* ZrPd$_2$Si$_2$ [I4/mmm]: r²SCAN atomic volume 16 Å³ per atom
* indium niobate [I4$_1$/a]: r²SCAN atomic volume 12 Å³ per atom [lab value: InNbO4 (P2/c): volume = 11.96 Å³/atom (diffraction)]
* Sr$_3$PbO$_5$ [P$\bar{4}$3m]: MACE-MPA-0 (machine-learned potential) atomic volume 19 Å³ per atom
* Ba$_3$Sr$_3$TiO$_8$ [C2/m]: PBEsol atomic volume 18 Å³ per atom
* Ta$_6$OsRu [C2/m]: r²SCAN atomic volume 17 Å³ per atom
* C11b HfPd$_2$: r²SCAN atomic volume 17 Å³ per atom
* V$_{16}$ON [Cmmm]: GAM atomic volume 13 Å³ per atom
* LaCN$_2$Cl [P2$_1$/m]: AM05 atomic volume 16 Å³ per atom [lab value: volume = 15.92 Å³/atom (diffraction)]
* Ta$_5$Ru$_6$Ni [Immm]: PBEsol atomic volume 15 Å³ per atom
* AgAu$_4$Sn [C2/m]: r²SCAN atomic volume 18 Å³ per atom
* ScZrTaO$_6$ [P4$_2$nm]: r²SCAN atomic volume 12 Å³ per atom
* Ba3CaAu2O4Cl2 [Pm]: r²SCAN atomic volume 24 Å³ per atom
* FrLiZnSe$_2$ [I$\bar{4}$m2]: PET-MAD-S 1.6 (machine-learned potential) atomic volume 27 Å³ per atom
* Hf$_2$ScRu$_4$In [P2/m]: HSE06 atomic volume 16 Å³ per atom
* Fe$_4$RuCoAl$_6$ [Cmmm]: PET-OMat-S (machine-learned potential) atomic volume 12 Å³ per atom
* Ag$_4$Cu$_2$Ni$_3$ [Cm]: PET-OMat-S (machine-learned potential) atomic volume 14 Å³ per atom
* AlB2-type tungsten diboride: MS-PBEl atomic volume 9 Å³ per atom [lab value: volume = 8.03 Å³/atom (diffraction)]
* Al$_2$Si$_2$S$_5$O [Cm]: HSE06 atomic volume 18 Å³ per atom
* CdSn$_5$Te$_2$S$_4$ [C2/m]: PBEsol atomic volume 26 Å³ per atom
* Ru2Ni3Si5 [Cmmm]: r²SCAN atomic volume 12 Å³ per atom
* BaOsFeO6 [P312]: CHGNet 0.3.0 (machine-learned potential) atomic volume 16 Å³ per atom
* CrFe$_4$Rh [F$\bar{4}$3m]: MACE-MPA-0 (machine-learned potential) atomic volume 12 Å³ per atom
* Cs3RbTeSSe4 [Cm]: r²SCAN atomic volume 39 Å³ per atom
* Ir4Sb4Te3S [R3]: PBEsol atomic volume 21 Å³ per atom